Task: estimate the MS2 result for 3C-AlN.
Answer: computed smallest direct gap 4.575 eV
In the lab, AlN (F-43m) shows a smallest direct gap of 5.93 eV (film, spectroscopic ellipsometry).

Task: estimate the PBE+U result for tetragonal scheelite BiVO4.
Answer: computed smallest direct gap 2.409 eV